Crystal  Space group  System  Functional  Remark  Result  expt.
CdZn<sub>2</sub>STe<sub>2</sub>  Cm, monoclinic  -  r²SCAN  without LO-TO splitting  highest Γ-point phonon frequency 292 cm^-1  -
In<sub>3</sub>Ga<sub>2</sub>AlP<sub>6</sub>  Cm, monoclinic  -  r2SCAN+D3(BJ)  -  E<sub>f</sub> -0.45 eV/atom  -
ZrGeSi<sub>4</sub>N<sub>8</sub>  Pm, monoclinic  -2.4% biaxial strain in the (001) plane  GFN1-xTB (tight binding)  doubtful  electron effective mass m* 3.37 m_0  -
Mo3ReS8  Imm2  -  rev-vdW-DF2  -  atomic volume 18.0 Å^3/atom  -
ordered PtPdGe<sub>0.5</sub>Si<sub>1.5</sub>  Pm, monoclinic  -  PBE  doubtful: it includes the strain energy of another functional's geometry  E<sub>f</sub> -0.55 eV/atom  -
Ti<sub>2</sub>Co<sub>3</sub>Ag  R-3m, rhombohedral  -  MACE-MPA-0 (machine-learned potential)  -  E<sub>f</sub> 0.00 eV/atom  -
Co<sub>6</sub>Cu  R-3m, rhombohedral  -1% biaxial strain in the (0001) plane  PBEsol  -  unit-cell parameter a 2.431 Å; cell length c 42.60 Å; density ρ 9.533 g/cm³; mean nearest-neighbor separation 2.422 Å; distance from cobalt to the closest atom in its first coordination shell 2.416 Å; distance from cobalt to the furthest atom in its first coordination sphere 2.530 Å  -
TaNbO<sub>5</sub>  P2<sub>1</sub>/m, monoclinic  -  PET-MAD-S 1.6 (machine-learned potential)  -  atomic volume 13.8 Å^3/atom  -
EuW<sub>2</sub>Fe<sub>10</sub>  Immm, orthorhombic  -  PBE+U  -  atomic volume 13.6 Å^3/atom  -
MnI<sub>2</sub> (manganese(II) iodide)  -  freestanding sheet  HSE06  not the ground state  IP 6.25 eV  -
hexagonal diamond silicon  -  +0.5% biaxial strain in the (10-10) plane  PET-OMAD-S (machine-learned potential)  -  atomic volume 20.2 Å^3/atom  unstrained Si (Fd-3m): volume 20.02 Å³/atom (298 K, diffraction)
Lu2F3Cl3  P-6m2  -  PBEsol  -  E<sub>f</sub> -2.78 eV/atom  -